First-principles data

## TaC (tantalum monocarbide) (P63/mmc)
DFT-PBE results
mean atomic volume: 13.1 A^3/atom
observed: TaC (Fm-3m): volume 11.04 Å³/atom (diffraction)

## rutile magnesium difluoride (P42/mnm)
PET-OMat-S (machine-learned potential) results
remark: without LO-TO splitting
top zone-centre optical mode: 491 cm-1
observed: highest zone-centre phonon 515 cm⁻¹ (polarized Raman scattering at room temperature)

## Ta2O5 (C2/m), started as C2/m
MS2 results
remark: doubtful: it includes the strain energy of another functional's geometry
enthalpy of formation: -2.75 eV per atom
observed: Ta2O5 (phase not stated): formation enthalpy -2090 kJ/mol (298 K)

## InGaO3 (R-3), -1.2% biaxial strain in the (0001) plane
DFT-PBEsol results
CBM effective mass: 0.19 m_e

## LiNiO2 (lithium nickelate) (C2/m), +3% biaxial strain in the (100) plane
MACE-MPA-0 (machine-learned potential) results
strain energy: 11.39 meV atom⁻¹
mean in-plane stress σ_∥ (positive = tensile): 6.583 GPa

## rock-salt rubidium chloride
DFT-PBEsol results
mean atomic volume: 35.0 A^3/atom
observed: volume 35.63 Å³/atom (diffraction)

## Cd4HgSe2Te3 (Imm2), -1% biaxial strain in the (100) plane
DFT (r2SCAN) results
mean atomic volume: 32.4 A^3/atom

## In2ClI (Amm2), +3.6% biaxial strain in the (001) plane, other dimensions held
DFT (LDA) results
theoretical band gap E_g: 0.78 eV

## PbSnO3 (Amm2)
GW (G0W0@PBE) results
theoretical band gap E_g: 1.96 eV
observed: PbSnO3 (Fd-3m): band gap 2.8 eV (powder, UV-vis diffuse reflectance)

## K4Cd2CS2 (P4/mmm), at 0.5 GPa
revPBE results
electronic density of states near the Fermi level (within about 0.2 eV): 0.537 states/eV per atom

## Tb3Al (Pm-3m), -1% uniaxial strain along [111]
SevenNet-0 (machine-learned potential) results
strain energy: 0.307 meV atom⁻¹
uniaxial stress (tension positive): -0.365 GPa

## AgCu3O2 (Cmce), -2% biaxial strain in the (001) plane
DFT (r2SCAN) results
maximum first-shell O–neighbour separation r_max: 1.824 Å
lattice strain perpendicular to the (001) planes: 3.490 %